According to DFT (PBEsol), Ba2TiRuO6 (space group Fm-3m) (remark: without LO-TO splitting) has a top optical phonon of 731 cm-1.
According to MACE-MPA-0+D3(BJ) (machine-learned potential), ordered Ga0.8Al0.2Sb (space group I-4m2) has a shear modulus (Hill average) of 25.79 GPa, a Young's modulus (Hill average) of 67.03 GPa, an elastic constant C11 of 98.70 GPa, an elastic constant C12 of 23.22 GPa, an elastic constant C13 of 45.84 GPa and an elastic constant C33 of 74.96 GPa.
According to RPBE, Cd2BiCl (space group R3m) (remark: doubtful) has a mean Fermi velocity of 3.322 10⁵ m/s.
According to SevenNet-l3i5 (machine-learned potential), Hf2ZrSiO8 (space group Pm) has a volume of 11.5 Å³/atom.
At the LAK level, MnFePtNi5 (space group Pmmm) shows a net moment of 1.38 μB/atom.
At the DFT (r2SCAN) level, a 2D sheet of ScInNb2S4Se4 (in-plane strain: +4%, biaxial) (remark: doubtful) shows an electron affinity of 5.45 eV.
According to LDA+U, AgSO3 (silver dithionate) (space group P21/m) has a hole mass (harmonic mean over directions) of 2.341 m_e.
According to PBE+D3(BJ), WReTe4 (space group P21/m) (at a pressure of 6 GPa) has a density of states within about 0.4 eV of the Fermi level of 0.418 states/eV per atom.
According to DFT (r2SCAN), HfTi2Mo3N6 (space group P3m1) has a lattice constant a of 2.910 Å, a lattice constant c of 16.72 Å, a density of 8.753 g/cm³ and a mean distance to the nearest neighbour of 2.164 Å.
According to DFT (PBEsol), Rb2Ni3S4 (space group Fmmm) (-2.25% uniaxial strain along [010], other dimensions held) (remark: without LO-TO splitting) has a top optical phonon of 389 cm-1.
According to PET-OMAD-S (machine-learned potential), Ba2ScVN4 (space group P4mm) (biaxial ε_∥ = -1.2%, (100) plane) has a volume of 15.7 Å³/atom.
At the DFT (LDA) level, CuCl2 (cupric chloride) (space group Pnnm) (remark: doubtful) shows a volume of 19.5 Å³/atom. Experimentally, CuCl2 (C2/m) has a volume of 21.92 Å³/atom (diffraction).
At the DFT (LDA) level, HfZrGe2O8 (space group I-4) shows a theoretical band gap of 3.89 eV.
According to DFT (PBEsol), Fe3Sb (space group Pm-3m) has an energy of formation of 0.12 eV/atom.
At the hybrid DFT (HSE06) level, cubic perovskite strontium titanium oxide (starting symmetry: Pmmm) (remark: doubtful: it includes the strain energy of another functional's geometry) shows an energy relative to the P4mm structure of 0.02 meV/atom.
At the DFT (PBE) level, willemite-II trisilicon tetranitride (space group I-43d) shows a theoretical band gap of 4.00 eV. Measurements on Si3N4 (amorphous) find a band gap of 5.0 eV (approximate value).
At the PET-OMat-S+D3(BJ) (machine-learned potential) level, ordered W0.5Mo0.5S2 (space group P-6m2) (at a pressure of 1.5 GPa) shows a volume of 17.1 Å³/atom.
At the DFT (PBE) level, CrMoN2 (space group P-3m1) (P-3m1 ordered phase, 62% dissimilar pairs) (remark: doubtful: the cells may differ in a second way, such as a distortion that only some of them made, so their differences needn't come from the stated change) shows a density of 7.957 g/cm³, a mean distance to the nearest neighbour of 2.085 Å, a lattice constant a of 5.591 Å and a lattice constant c of 5.426 Å.
At the DFT (r2SCAN) level, ThAu2Al2 (space group P4/nmm) (biaxial ε_∥ = -0.75%, (110) plane) shows a lattice constant a of 4.397 Å, a lattice constant c of 10.33 Å, a density of 11.30 g/cm³, a mean distance to the nearest neighbour of 2.688 Å, a shortest distance from Th to its first shell of neighbours of 3.314 Å and a longest distance from Th to its first shell of neighbours of 3.414 Å.
At the PBE+D3(BJ) level, ordered In0.5Ga0.5S (space group P-6m2) (-1.5% [0001] uniaxial strain) shows a volume of 23.6 Å³/atom.
According to DFT (PBE), Cd3HgS2Se2 (space group Pmm2) (remark: doubtful: the gap is so narrow that the bands may be inverted) has a hole mass (harmonic mean over directions) of 0.103 m_e.
At the Stillinger-Weber (force field) level, Cd3HgZn2S6 (space group Cm) (-1.2% uniaxial strain along [100]) shows a volume of 23.0 Å³/atom.
According to PET-MAD-S 1.6+D3(BJ) (machine-learned potential), ordered GaTe0.25Se0.75 (space group P2/m) (biaxial ε_∥ = +3%, (001) plane) has a volume of 27.0 Å³/atom.
At the revTPSS level, TaMn2B6 (space group P6/mmm) (at the lattice parameters of TaMo2B6) shows a density of states within about 0.2 eV of the Fermi level of 0.427 states/eV per atom, a spin polarisation near the Fermi level of 15.36 % and a largest spin moment on one atom of 2.605 μB.
At the PBE+D3(BJ) level, VZrS2Se2 (space group P-3m1) shows a density of 5.040 g/cm³, a mean distance to the nearest neighbour of 2.529 Å, a lattice constant a of 3.491 Å, a lattice constant c of 11.37 Å and a mean distance from the Zr site to its 6 nearest neighbours of 2.648 Å.
According to DFT (LDA), MnFe2Pt4Ni5 (space group Pmm2) (biaxial ε_∥ = -2%, (100) plane) has a volume of 11.9 Å³/atom.
At the DFT (r2SCAN) level, α-vanadia (space group Pmmn) (biaxial ε_∥ = +1.5%, (100) plane) shows a lattice constant a of 3.515 Å, a lattice constant b of 11.76 Å, a lattice constant c of 4.337 Å, a density of 3.369 g/cm³, a mean distance to the nearest neighbour of 1.696 Å and a shortest distance from O to its first shell of neighbours of 1.590 Å. In the lab, V2O5 (Pmmn) shows a = 11.51, c = 4.37 Å (single crystal, on the paper's own axes). In the lab, unstrained V2O5 (Pmmn) shows a density of 3.35 g/cm³ (298 K).
According to SevenNet-0 (machine-learned potential), TaHf5 (space group P-62m) (remark: doubtful: it relaxed to a cell whose proportions differ from the given one's by over 8%) has a volume of 21.7 Å³/atom.
According to PET-OMat-S (machine-learned potential), V2NbMoO8 (space group Pm) (remark: doubtful: it relaxed to a cell whose proportions differ from the given one's by over 8%) has a volume of 11.4 Å³/atom.
At the PET-OMat-S (machine-learned potential) level, Sr2CoWS6 (space group Fm-3m) (at a pressure of 2 GPa) shows a volume of 20.4 Å³/atom.
According to SevenNet-0 (machine-learned potential), Pb2SnNbO6 (space group P4/mmm) has an energy of formation of -1.68 eV/atom.
According to optB86b-vdW, W2C (space group P-31m) (-1.5% biaxial strain in the (0001) plane) has a density of states within about 0.2 eV of the Fermi level of 0.602 states/eV per atom, an energy relative to the unstrained cell of 9.125 meV/atom and a mean in-plane stress, positive in tension of -7.411 GPa.